DFT results

1. Mn2AlSi [#123]: optPBE-vdW lowest optical phonon at the zone centre (negative if imaginary) 199.0 cm⁻¹
2. alpha-V2O5 [Pmmn], +1.5% shear strain between [010] and [100]: HSE06 calculated smallest direct gap 3.741 eV; vs experiment: unstrained V2O5 (Pmmn): smallest direct gap = 2.3 eV (powder, diffuse reflectance)
3. Al2Ga2N2AsSb [#25]: r2SCAN mean distance from Ga to its 2 nearest neighbours 2.247 Å
4. GaAs [#136]: LDA calculated smallest direct gap 0.471 eV; vs experiment: GaAs (cubic, F-43m): band gap = 1.42 eV (direct)
5. HgSnS [#31]: HSE06 calculated band gap 0.5 eV
6. Ba3Sr3P3I2Cl [#8]: PBEsol (remark: doubtful) mean electron effective mass 0.46 m_e
7. Ag2ZnSnTe4 [I-4]: rev-vdW-DF2 (remark: doubtful: it includes the strain energy of another functional's geometry) formation energy -0.2 eV/atom
8. Zr6AgIn [#200]: HSE12 density of states within about 0.2 eV of the Fermi level 0.588 states/eV per atom, shear modulus (Hill average) 61.40 GPa, Young's modulus (Hill average) 151.9 GPa, elastic constant C11 203.9 GPa, elastic constant C12 42.46 GPa, elastic constant C44 51.07 GPa
9. VS2 [R-3m]: r²SCAN+D3(BJ) volume 18 Å³/atom
10. In4BAs3Sb2 [#8]: PBEsol volume 27 Å³/atom
11. AgAlO2 [#122]: PBEsol lowest optical phonon at the zone centre (negative if imaginary) 48.98 cm⁻¹, mean lattice thermal conductivity at 300 K 1.182 W/(m K), lattice thermal conductivity across the c axis at 300 K 1.222 W/(m K), lattice thermal conductivity along the c axis at 300 K 1.103 W/(m K), mean lattice thermal conductivity at 300 K with a single isotope of each element 1.183 W/(m K)
12. Ta2VC3 [P-3m1]: r2SCAN resistivity times mean free path, ρλ (along c) 9.882 10⁻¹⁶ Ω m²
13. CdMgS2 [#123]: LDA (remark: without LO-TO splitting) highest zone-center phonon frequency 282 cm-1
14. AgLi4NBr2 [#166]: PBEsol+D3(BJ) mean electron effective mass 0.25 m_e
15. Pt3TeS3Se2 [#156]: vdW-DF2 density of states within about 0.2 eV of the Fermi level 0.114 states/eV per atom
16. Zr6RuIn2 [#189]: PBEsol density of states within about 0.2 eV of the Fermi level 1.146 states/eV per atom, shear modulus (Hill average) 41.97 GPa, Young's modulus (Hill average) 111.7 GPa, elastic constant C11 167.3 GPa, elastic constant C12 90.18 GPa, elastic constant C13 79.76 GPa
17. Cu2GeS3 [#44], +1.2% [001] uniaxial strain: LDA calculated band gap 0.0 eV; vs experiment: unstrained Cu2GeS3 (Cc): band gap = 1.59 eV (exciton photoluminescence)
18. Ti3Ru [P4/mmm]: PBEsol phonon-limited resistivity at 300 K 35 μΩ cm
19. Hf3ZrTi2Au3Cu3 [#35]: vdW-DF-cx (remark: doubtful: it includes the strain energy of another functional's geometry) energy of mixing from HfTiAuCu and HfZrAuCu in the P4mm structure 8.902 meV/atom
20. NaAlS2 [#166]: vdW-DF2 (remark: without LO-TO splitting) highest zone-center phonon frequency 401 cm-1
21. Ga2AlBP4 [#111]: PET-OMat-S (machine-learned potential) volume 18 Å³/atom
22. BiSeCl [Pmmn]: HSE06+D3 (remark: without LO-TO splitting) highest zone-center phonon frequency 222 cm-1
23. Zn4Hg2Se2TeS3 [#5]: WC hole mass (harmonic mean over directions) 0.147 m_e
24. ZrPd3Au2 [#65], ε_biax = -2% in the (001) plane: r2SCAN lowest optical phonon at the zone centre (negative if imaginary) 80.21 cm⁻¹
25. K2CoF2Br2 [#12], ε_biax = +2% in the (001) plane: HSE06 volume 24 Å³/atom
26. Nb2MoAlC2 [#186]: PBEsol (remark: without LO-TO splitting) highest zone-center phonon frequency 690 cm-1
27. CdPt2Si2 [#12]: rev-vdW-DF2 volume 17 Å³/atom
28. Cu2HgSiS4 [#7]: N12 volume 19 Å³/atom
29. LaAg3In2 [#65]: PET-MAD-S 1.6 (machine-learned potential) volume 22 Å³/atom
30. Mg2Zn3S3Se2 [#8]: r²SCAN+D4 energy of mixing from Zn5S3Se2 and Mg5S3Se2 in the Cm structure 25.92 meV/atom
31. TiMo2V [#216]: HSE12s calculated band gap 0.0 eV
32. Ge3Si2C [P3m1]: PBEsol (remark: without LO-TO splitting) highest zone-center phonon frequency 738 cm-1